{"compound": "anti-CdCl2-type Cs2O", "observed": "volume 33.10 Å³/atom (diffraction)", "method": "PBEsol+D3(BJ)", "average volume per atom [Å3/atom]": 30.0}
{"compound": "cubic GaMo4Se8", "system": "biaxial ε∥ = -0.8%, (001) plane", "method": "GGA-PBEsol", "elastic strain energy [meV/atom]": 1.375, "mean in-plane normal stress in the tension-positive convention [GPa]": -1.284}
{"compound": "LuY2LaO6", "space_group": "Cm", "system": "biaxial ε∥ = -0.75%, (100) plane", "method": "MACE-MPA-0 (machine-learned potential)", "elastic strain energy [meV/atom]": 1.359, "mean in-plane normal stress in the tension-positive convention [GPa]": -2.005}
{"compound": "FeCoF4", "space_group": "Cmmm", "system": "-2.4% uniaxial strain along [010], other dimensions held", "method": "vdW-DF-C09", "largest local magnetic moment (spin contribution) [Bohr magnetons]": 3.718}
{"compound": "H2TaNbO6", "space_group": "R3", "method": "HSE06@PBE", "theoretical band gap [eV]": 4.13}
{"compound": "TiGeSi", "space_group": "F222", "system": "+3% uniaxial strain along [100]", "method": "GGA-PBEsol", "d_max from Si to its first coordination shell [Å]": 2.881, "mean transverse normal strain [%]": -0.422}
{"compound": "rutile NbO2", "space_group": "P42/mnm", "observed": "NbO2 (I41/a): volume 11.72 Å³/atom (diffraction)", "method": "SevenNet-0 (machine-learned potential)", "average volume per atom [Å3/atom]": 12.2}
{"compound": "CuIr", "space_group": "Cmmm", "system": "at the lattice parameters of CoCu", "method": "vdW-DF-C09", "N(E) within ~0.2 eV of EF [states/eV per atom]": 0.874, "Fermi velocity averaged over the Fermi surface [10⁵ m/s]": 4.545}
{"compound": "Nb2SSe3", "space_group": "P-6m2", "system": "biaxial ε∥ = +0.5%, (0001) plane", "method": "PBE+D3(BJ)", "lattice parameter along the a axis [Å]": 3.415, "lattice parameter c [Å]": 24.72, "theoretical density [g/cm^3]": 6.050, "mean distance to the closest neighbouring atom [Å]": 2.555, "shortest Se–neighbor distance in the first coordination shell [Å]": 2.593, "d_max from Se to its first coordination shell [Å]": 2.611}
{"compound": "L12 TiPd3", "space_group": "Pm-3m", "method": "GGA-PBE", "softest optical mode frequency at q = 0 (negative if unstable) [1/cm]": 131.9}
{"compound": "spinel Zr3N4", "observed": "Zr3N4 (I-43d): bulk modulus 217 GPa (give or take 20, corrected for porosity, by picosecond laser ultrasonics, on a porous, oxygen-bearing polycrystal)", "method": "PET-MAD-S 1.6+D3(BJ) (machine-learned potential)", "bulk modulus B0 [GPa]": 221}
{"compound": "CSi7", "space_group": "Cm", "system": "-0.75% biaxial strain in the (001) plane", "method": "GGA-PBEsol", "d_max from C to its first coordination shell [Å]": 2.070, "strain component in the direction normal to (001) [%]": 0.532}
{"compound": "K2PbWF12", "space_group": "Cmmm", "method": "GGA-PBE", "average volume per atom [Å3/atom]": 20.2}
{"compound": "ZrSiO4", "space_group": "Cmmm", "observed": "ZrSiO4 (I41/amd): band gap 7.1 eV (estimate from synchrotron-excited luminescence spectra)", "method": "GW (G₀W₀@PBE)", "theoretical band gap [eV]": 3.18}
{"compound": "berlinite-type GaPO4", "system": "P = 8 GPa", "method": "LDA", "relative volume variation [%]": -13.75}
{"compound": "Cs2Te3", "space_group": "Cmc21", "system": "+2.25% shear strain between [100] and [010]", "method": "PBE+D3(BJ)", "directional harmonic mean hole mass ⟨1/mh*⟩⁻¹ [mₑ]": 1.042}